First-principles data

Within HSE06, TaNb3Ru12 (space group #229) is found to have a K0 of 307 GPa. Within r2SCAN+SOC, the (010) surface of CaRhBi (space group #62) (7.0 Å film) (remark: doubtful: it includes the strain energy of another functional's geometry) is found to have a γ_surf of 0.92 J m-2. Neutral antisite Cr on the Nb sublattice (Cr_Nb) in Nb2MoCrN4 (space group #12) (32-atom cell) was studied in r²SCAN (remark: doubtful), where its DOS within ~0.4 eV of EF equals 0.247 states/eV per atom, its spin polarization P close to the Fermi level equals 11.17 %, its total magnetic moment per cell equals 0.355 μ_B and its largest local magnetic moment (spin contribution) equals 2.420 μ_B. Within r²SCAN, the (100) surface of Ba3Sn2 (space group P43212) (13.1 Å film) is found to have a work function Φ of 2.62 eV. NaAuCo2O4 (space group #12) was studied in HSE06 (remark: doubtful: the k-points may have missed a band edge, or a crossing of bands), where its theoretical bandgap equals 2.52 eV. Within rev-vdW-DF2, indium(II) selenide (space group #8) is found to have a cell volume per atom of 29.9 Å^3/atom. Within DD-RSH-CAM, zirconium titanate (space group #51) is found to have a theoretical bandgap of 4.44 eV. When ZrTiO4 (alloy, Pbcn) is measured, the band gap is 3.65 eV (diffuse reflectance at room temperature). TaRhCu2 (space group I-4m2) was studied in vdW-DF3-opt2, where its DOS within ~0.4 eV of EF equals 0.585 states/eV per atom.